How well do first-principles methods describe Zr5Sn4 (P63/mcm)?

### Lattice constant a
| source | value | notes |
|---|---|---|
| r²SCAN | 8.814 Å | calculated |
| experiment | 8.765 Å | hexagonal Ti5Ga4-like filled Mn5Si3 type (Ti5Si4 type in paper), powder XRD |

### Lattice constant c
| source | value | notes |
|---|---|---|
| r²SCAN | 5.955 Å | calculated |
| experiment | 5.933 Å | hexagonal filled Mn5Si3 type (Ti5Si4 type in paper), powder XRD |